DFT results

GaAl5N3As3 (space group P3m1) / DFT (PBEsol) / volume: 15.9 A^3/atom
InGaScAlS6 (space group R3) / WC / electron effective mass: 0.50 m0
TiSnS4 (space group P3m1), at 1.5 GPa / GLLB-SC / computed lowest direct bandgap: 1.089 eV
Ag2Cu2Al (space group R3m), +2.4% uniaxial strain along [0001] / PET-MAD-S 1.6 (machine-learned potential) / energy relative to the unstrained structure: 3.548 meV/atom / uniaxial stress σ (positive in tension): 3.273 GPa
YIn2N3 (space group Immm), on the lattice of YSc2N3 / DFT (PBE) / computed E_g: 0.70 eV
CaFCl (space group P4/nmm), -1.5% biaxial strain in the (001) plane / DFT (PBE) / electron effective mass: 0.72 m0
awaruite (Ni3Fe), +1% uniaxial strain along [001] / EAM (force field) / volume: 10.4 A^3/atom [lab value: unstrained Ni3Fe (Pm-3m): volume 11.14 Å³/atom (diffraction)]
CdSnS3 (space group R-3) / PBE+D3(BJ) / computed lowest direct bandgap: 0.747 eV
FeAlO3 (space group R32), at 4 GPa / DFT-LDA / largest on-site spin moment: 3.804 μ_B
TaNbMoP3 (space group Amm2), +2% uniaxial strain along [100] / DFT (PBEsol) / volume: 15.1 A^3/atom
La2WO6 (space group I-42m) / DFT (PBE) / volume: 16.9 A^3/atom [lab value: La2WO6 (Pmn21): volume 15.04 Å³/atom (298 K, diffraction)]
Ba3ZnP2S (space group P4/mmm), at 1 GPa / PBE+D3(BJ) / lowest optical phonon frequency at Γ (imaginary shown as negative): 18.94 cm^-1
HfZrS4 (space group P2/m), +6.75% shear strain between [010] and [100] / HSE06@PBE / computed E_g: 1.54 eV
Hf3Zr3Al6C10 (space group P3m1) / DFT (PBE) / computed E_g: 0.00 eV
CoNiCu (space group P3m1), +0.75% biaxial strain in the (10-10) plane / DFT-LDA / volume: 10.4 A^3/atom
CuCo2 (space group P-3m1) / EAM (force field) (remark: without LO-TO splitting) / highest-frequency Γ mode without LO–TO splitting: 267 cm^-1